Calculated properties

Formula, Symmetry, Case, measured, Theory, Result
hexagonal C2 Mo1 Si1, P63mc, -, -, PBEsol, elastic constant C33 453.8 GPa; elastic constant C44 76.05 GPa; Poisson's ratio (Hill average) 0.303; longitudinal speed of sound in a polycrystal 8.194 km/s; transverse speed of sound in a polycrystal 4.356 km/s; elastic Debye temperature 642.4 K
rhombohedral sodium indate, R-3m, uniaxially strained by -2.25% along [0001], -, PBEsol, "elastic constant C33 150.6 GPa; elastic constant C44 51.73 GPa; energy relative to the unstrained cell 2.881 meV/atom; uniaxial stress, positive in tension -3.020 GPa; Poisson's ratio (Hill average) 0.254; longitudinal speed of sound in a polycrystal 5.739 km/s"
hexagonal vanadium nitride, P-6m2, in the unit cell of TaN, "VN (Fm-3m): Poisson's ratio 0.256 (film, VRH average of measured elastic constants); unstrained VN (B1, Fm-3m): Debye temperature 420 K (calorimetric, computed per mole of metal atoms only, low-temperature specific heat)", PBEsol, elastic constant C33 432.3 GPa; elastic constant C44 108.7 GPa; Poisson's ratio (Hill average) 0.042; longitudinal speed of sound in a polycrystal 7.307 km/s; transverse speed of sound in a polycrystal 5.054 km/s; elastic Debye temperature 744.5 K
tetragonal Fe1 Sc2, I4/mcm, -, -, PBEsol, elastic constant C33 155.7 GPa; elastic constant C44 8.56 GPa; Poisson's ratio (Hill average) 0.391; longitudinal speed of sound in a polycrystal 5.207 km/s; transverse speed of sound in a polycrystal 2.202 km/s; elastic Debye temperature 283.9 K
delafossite copper gallium oxide, R-3m, -, -, PBEsol, elastic constant C33 497.2 GPa; elastic constant C44 30.25 GPa; Poisson's ratio (Hill average) 0.335; longitudinal speed of sound in a polycrystal 6.306 km/s; transverse speed of sound in a polycrystal 3.138 km/s; elastic Debye temperature 472.2 K
AlB2-type titanium diboride, P6/mmm, -, "C33 458.1 GPa (single crystal, 300 K), C44 250 GPa (single crystal)", r2SCAN, "elastic constant C33 469.6 GPa; elastic constant C44 266.3 GPa; Drude plasma energy (along c) 3.506 eV; resistivity times mean free path, ρλ (mean over directions) 23.01 10⁻¹⁶ Ω m²; resistivity times mean free path, ρλ (in the basal plane) 21.18 10⁻¹⁶ Ω m²; resistivity times mean free path, ρλ (along c) 27.82 10⁻¹⁶ Ω m²"
ilmenite-type magnesium metastannate, -, -, -, PBEsol, elastic constant C33 228.9 GPa; elastic constant C44 72.20 GPa; Poisson's ratio (Hill average) 0.280; longitudinal speed of sound in a polycrystal 6.782 km/s; transverse speed of sound in a polycrystal 3.751 km/s; elastic Debye temperature 553.8 K
tetragonal Ge1 Mo1 Si1, I4mm, -, -, PBEsol, "elastic constant C33 433.1 GPa; elastic constant C44 182.0 GPa; Drude plasma energy (mean over directions) 2.280 eV; Drude plasma energy (in the basal plane) 2.113 eV; Drude plasma energy (along c) 2.582 eV; resistivity times mean free path, ρλ (mean over directions) 55.31 10⁻¹⁶ Ω m²"